Simulation summary

formula & space group & theory & result & observed \\
\hline
beta-Sn$_{3}$N$_{4}$ & - & PET-OMat-S (machine-learned potential) & c$_{44}$ 21.14 GPa & - \\
rutile HfO$_{2}$ & P4$_{2}$/mnm, #136 & MACE-MPA-0 (machine-learned potential) & c$_{44}$ 108.3 GPa; VRH Poisson's ratio 0.289; longitudinal sound velocity v$_{l}$ (polycrystalline) 6.175 km/s; isotropic aggregate V$_{S}$ 3.362 km/s; Debye temperature (elastic) 478.1 K & HfO2 (P21/c): Debye temperature 484 K (polycrystal, from elastic constants, from sonic-resonance elastic moduli); HfO2 (phase not stated): Poisson's ratio 0.2 \\
AgCu$_{2}$In & P3m1, #156 & MACE-MPA-0 (machine-learned potential) & c$_{44}$ 21.39 GPa; VRH Poisson's ratio 0.410; longitudinal sound velocity v$_{l}$ (polycrystalline) 3.337 km/s; isotropic aggregate V$_{S}$ 1.304 km/s; Debye temperature (elastic) 171.4 K & - \\
W$_{2}$GeSi & P$\bar{6}$m2, #187 & PET-MAD-S 1.6 (machine-learned potential) & c$_{44}$ 217.8 GPa; VRH Poisson's ratio 0.232; longitudinal sound velocity v$_{l}$ (polycrystalline) 5.680 km/s; isotropic aggregate V$_{S}$ 3.357 km/s; Debye temperature (elastic) 445.1 K & - \\
TaNbS$_{8}$ & P422, #89 & MACE-MPA-0 (machine-learned potential) & c$_{44}$ 31.33 GPa & - \\
B2 ScPt & Pm-3m & rev-vdW-DF2 & c$_{44}$ 59.37 GPa; VRH Poisson's ratio 0.363; longitudinal sound velocity v$_{l}$ (polycrystalline) 4.275 km/s; isotropic aggregate V$_{S}$ 1.984 km/s; Debye temperature (elastic) 255.6 K & Debye temperature 227 K (CsCl type, calorimetric, extrapolated to 0 K) \\
WMoO$_{6}$ & P4/mmm, #123 & MACE-MPA-0 (machine-learned potential) & c$_{44}$ 63.18 GPa & - \\
NiCoCu$_{2}$In$_{2}$ & P$\bar{6}$m2, #187 & PET-OMat-S (machine-learned potential) & c$_{44}$ 9.98 GPa & - \\